SmCuSb2 [P4/nmm] by HISS → density of states within about 0.2 eV of the Fermi level 0.398 states/eV per atom, spin polarisation near the Fermi level 22.96 %, largest spin moment on one atom 5.792 μB
KAuS3 [C2/c], substitutional Cs on the K site, substituted fraction x = 1/6 by hybrid DFT (HSE06) → calculated widest gap near the Fermi level 2.801 eV, calculated gap between filled and empty levels 2.801 eV
Cu2SiSeTe2 [Cmc21] by PET-OMAD-S (machine-learned potential) → bulk modulus 63 GPa
Fe6CoPd5 [Immm] by DFT (r2SCAN) → calculated band gap 0.0 eV
KGeF3, thin film exposing the (100) face, roughly 14 angstroms thick, using the ordered phase's crystallographic axes, outermost potassium atoms replaced by cesium by DFT (r2SCAN) → calculated band gap 4.0 eV
AgCd2AlSe4 [I-42m], (100) face, 12.0 Å thin film by hybrid DFT (HSE06) → surface energy 0.5 J/m²
La2YIn3Te6 [C2/m], (010) face, 6.7 Å thin film by DFT (r2SCAN) → surface energy 0.6 J/m²
GaAl2PSb2 [Cm] by DFT-PBEsol → volume 26 Å³ per atom
Ca2PdIn [P4/mmm] by DFT-PBEsol (remark: without LO-TO splitting) → top optical phonon 213 cm⁻¹
Ta2WVS8 [Pmm2] by HSE06+D3(BJ) → net moment 0.2 μB per atom
potassium chromite [P63/mmc], (11-20) face, 6.1 Å thin film by DFT-PBEsol (remark: not the ground state) → surface energy 1.0 J/m²
Co2AgCu2 [P3m1] by MACE-MPA-0 (machine-learned potential) → energy of formation 0.2 eV per atom
germanium monotelluride [P3m1], ultrathin sheet, 1 monolayer by hybrid DFT (HSE06) (remark: doubtful) → ionization potential 5.7 eV
Sc4GeN3 [P63/mmc], substitutional Sn on the Ge site, substituted fraction x = 1/6 by DFT (r2SCAN) → lattice constant a 3.216 Å, lattice constant c 24.03 Å, mean distance from the doped site to its 12 nearest neighbours 3.086 Å, change in volume per atom 0.969 %
R-phase BFO by optB86b-vdW → largest spin moment on one atom 3.628 μB [observed: ordered moment 3.9 μB (for Fe, give or take 0.2, including the spin that spreads onto neighbouring oxygen, at 5 K, by inelastic neutron scattering, on a single crystal)]
TiCoSi [P21/m], (010) face, 7.3 Å thin film by DFT (LDA) → density of states within about 0.2 eV of the Fermi level 0.901 states/eV per atom
MgYAl [P-62m] by OFR2 → density of states within about 0.2 eV of the Fermi level 0.248 states/eV per atom
4Hc-tantalum diselenide, substitutional Ag on the Ta site (site 1 of 2), substituted fraction x = 1/12 by HSE06+D3(BJ) → substitution energy 4.2 eV
Ba2AlSnAs [P21/m] by DFT (r2SCAN) → energy of formation -0.9 eV per atom
YbHBr [P4/nmm] by mBEEF (remark: 4f levels left out) → calculated band gap 5.1 eV
AgCu7 [Fmmm], substitutional Co on the Cu site (site 2 of 3), substituted fraction x = 1/28 by DFT-PBEsol → substitution energy 0.6 eV
Ag5Se4 [I4/m], (101) face, 11.8 Å thin film by DFT-PBEsol → mean distance to the nearest neighbour 2.561 Å, distance between the film's outermost nuclei 8.943 Å, shortest distance between two atoms 2.514 Å
ordered InP0.5Sb0.5 [C2], (100) face, 4.4 Å thin film by DFT (r2SCAN) → surface energy 0.4 J/m²
InAuCuBi [P3m1] by DFT-PBEsol → lowest optical phonon at the zone centre (negative if imaginary) 78.86 cm⁻¹